Simulation summary

At the HSE06 level, Rh substituting for Sr (4-fold site) in SrHfO3 (Cmcm) (1 in 8) shows a computed widest gap near the Fermi level of 3.011 eV, a computed gap between filled and empty levels of 3.011 eV, a net spin moment of the cell of 3 μB and a largest spin moment on one atom of 2.282 μB. Experimentally, undoped SrHfO3 (cubic perovskite, Pm-3m) has a band gap of 6.1 eV.
At the rVV10 level, the neutral Sn vacancy in monoclinic SnPdSe3 (C2/m) (30-atom host supercell) (remark: doubtful: the moment doesn't fit the electron count, so bands are partly filled on this k-mesh) shows a computed widest gap near the Fermi level of 0.278 eV and a computed gap between filled and empty levels of 0.000 eV.
At the HSE06 level, a Cl atom occupying an O lattice site (5-fold site) in monoclinic NbScSr2O6 (C2/m) (site fraction 1/24) shows a computed widest gap near the Fermi level of 4.370 eV and a computed gap between filled and empty levels of 0.000 eV.
At the mBEEF level, triclinic VS2N3Br2 (P-1) shows a computed widest gap near the Fermi level of 0.882 eV and a computed gap between filled and empty levels of 0.882 eV.
At the HISS level, YSc4In3N8 (C2/m) shows a computed widest gap near the Fermi level of 2.684 eV and a computed gap between filled and empty levels of 2.684 eV.
At the PBEsol level, Sn substituting for Al in YSc2AlO6 (R3) (1 in 4) shows a computed widest gap near the Fermi level of 2.827 eV and a computed gap between filled and empty levels of 0.223 eV.
At the WC level, a Hg atom occupying a Cd lattice site in trigonal CdNa2STe (P3m1) (site fraction 1/9) shows a computed widest gap near the Fermi level of 1.118 eV and a computed gap between filled and empty levels of 1.118 eV.
At the HSE06+D3(BJ) level, a Cl atom occupying a Se lattice site (site 4 of 5) in trigonal AlGa7Te3Se5 (P3m1) (6.67% Cl doping) shows a computed widest gap near the Fermi level of 1.007 eV and a largest spin moment on one atom of 0.093 μB.
At the HSE06 level, neutral interstitial I in trigonal CrLiCs2I6 (P-3m1) (30-atom host supercell) shows a computed widest gap near the Fermi level of 1.512 eV, a computed gap between filled and empty levels of 1.056 eV, a net spin moment of the cell of 10 μB and a largest spin moment on one atom of 3.306 μB.
At the TASK level, monoclinic Al3Sc3YN7 (Cm) shows a computed widest gap near the Fermi level of 1.418 eV and a computed gap between filled and empty levels of 1.418 eV.
At the DD-RSH-CAM level, a neutral Si interstitial in TiSi3O8 (P3) (36-atom cell) (remark: doubtful) shows a computed widest gap near the Fermi level of 4.607 eV.
At the HSE06 level, Mn substituting for Fe in SrRuFeO6 (P312) (1 in 6) (remark: doubtful) shows a computed widest gap near the Fermi level of 0.784 eV, a computed gap between filled and empty levels of 0.000 eV, a net spin moment of the cell of 2.996 μB and a largest spin moment on one atom of 2.930 μB.
At the rev-vdW-DF2 level, an As atom occupying a Te lattice site in 2H-WTe2 (site fraction 1/16) shows a computed widest gap near the Fermi level of 0.456 eV and a computed gap between filled and empty levels of 0.000 eV. Experiment gives WTe2 (1T') a band gap of 0.06 eV (monolayer, film, epitaxial, approximate, spin-orbit gap, STS and ARPES).
At the HISS level, Mg2SiO4 (Fd-3m) shows a computed widest gap near the Fermi level of 8.276 eV and a computed gap between filled and empty levels of 8.276 eV. As measured, Mg2SiO4 (forsterite, Pnma) has an optical gap of 7.5 eV (single crystal, onset of absorption, possibly excitonic, band gap may be higher, optical transmission).
At the HSE06+D3(BJ) level, neutral antisite Re on the W sublattice in orthorhombic ReW2NbSe8 (Imm2) (24-atom host supercell) shows a computed widest gap near the Fermi level of 0.735 eV and a computed gap between filled and empty levels of 0.000 eV.
At the PBEsol level, a freestanding sheet of SnPdSe4 shows a computed widest gap near the Fermi level of 0.515 eV and a computed gap between filled and empty levels of 0.515 eV.
At the HSE06 level, tetragonal Ba2GeTe2F2 (P-4m2) shows a computed widest gap near the Fermi level of 1.085 eV and a computed gap between filled and empty levels of 1.085 eV.
According to HSE06, an Al atom occupying a Ga lattice site (site 3 of 7) in rhombohedral Ga7InP8 (R3m) (site fraction 1/21) has a computed widest gap near the Fermi level of 1.993 eV and a computed gap between filled and empty levels of 1.993 eV.
According to DSH, an Y atom occupying a Ca lattice site in cubic CaRbH3 (Pm-3m) (site fraction 1/8) (remark: doubtful: the k-mesh, or the interpolation on it, may be too coarse) has a computed widest gap near the Fermi level of 4.216 eV, a net spin moment of the cell of 1 μB and a largest spin moment on one atom of 0.254 μB.
At the HSE06 level, trigonal GaInCaF6 (P312) shows a computed widest gap near the Fermi level of 5.112 eV and a computed gap between filled and empty levels of 5.112 eV.
At the r²SCAN+D3(BJ)+SOC level, Sr substituting for K in KBa2O6I (R-3) (1 in 4) shows a computed widest gap near the Fermi level of 3.286 eV and a computed gap between filled and empty levels of 0.000 eV.
According to HSE06, monoclinic ZnHg2Cd3SbSe5 (Cm) (far configuration) has a computed widest gap near the Fermi level of 0.445 eV and a computed gap between filled and empty levels of 0.000 eV.
At the HSE06 level, a Sc atom occupying a Zr lattice site in monoclinic Mo2ZrO8 (C2/m) (site fraction 1/4) (remark: doubtful: the k-mesh, or the interpolation on it, may be too coarse) shows a computed widest gap near the Fermi level of 4.235 eV and a computed gap between filled and empty levels of 0.214 eV.
At the HSE06 level, neutral H at an interstitial site in trigonal AgRbSiF6 (P312) (27-atom host supercell) shows a computed widest gap near the Fermi level of 3.214 eV, a computed gap between filled and empty levels of 1.810 eV, a net spin moment of the cell of 1 μB and a largest spin moment on one atom of 0.266 μB.
At the DD-PBE0+SOC level, monoclinic AlGaInSb3 (P2) shows a computed widest gap near the Fermi level of 0.378 eV and a computed gap between filled and empty levels of 0.378 eV.
At the TPSSh level, a Hg atom occupying a Zn lattice site (site 1 of 2) in triclinic ZnInBr3 (P1) (site fraction 1/6) shows a computed widest gap near the Fermi level of 2.451 eV and a computed gap between filled and empty levels of 2.451 eV.
According to HSE06, a Mg atom occupying a Cd lattice site (site 2 of 3) in rhombohedral HgCd5SSe5 (R3) (site fraction 1/10) has a computed widest gap near the Fermi level of 1.454 eV and a computed gap between filled and empty levels of 1.454 eV.
According to ωB97X, FeAsO4 (Pmn21) (remark: not the ground state) has a computed widest gap near the Fermi level of 7.968 eV, a computed gap between filled and empty levels of 7.968 eV and a largest spin moment on one atom of 4.270 μB. Experiment gives FeAsO4 (P21/c) an ordered moment of 4.01 μB (for Fe, 4.2 K, time-of-flight neutron powder diffraction).
At the HSE06 level, a F atom occupying an O lattice site (6-fold site) in monoclinic BiLi3O4 (P2/c) (6.25% F doping) shows a computed widest gap near the Fermi level of 1.662 eV, a computed gap between filled and empty levels of 0.933 eV, a net spin moment of the cell of 0.998 μB and a largest spin moment on one atom of 0.254 μB.
At the r2SCAN level, rhombohedral AlGa2As3 (R3) shows a computed widest gap near the Fermi level of 1.155 eV and a computed gap between filled and empty levels of 1.155 eV.
At the DSH level, a Be atom occupying a Li lattice site (site 2 of 2) in hexagonal LiO (P6_3/mmc) (site fraction 1/16) (remark: doubtful) shows a computed widest gap near the Fermi level of 5.416 eV. Experimentally, undoped LiO (P63/mmc) has an optical gap of 3.0 eV (powder, 295 K, UV/Vis diffuse reflectance).
According to HSE06, a Sb atom occupying a Sn lattice site (site 2 of 2) in orthorhombic SnGeO4 (Pmmm) (site fraction 1/6) has a computed widest gap near the Fermi level of 2.158 eV and a computed gap between filled and empty levels of 0.000 eV.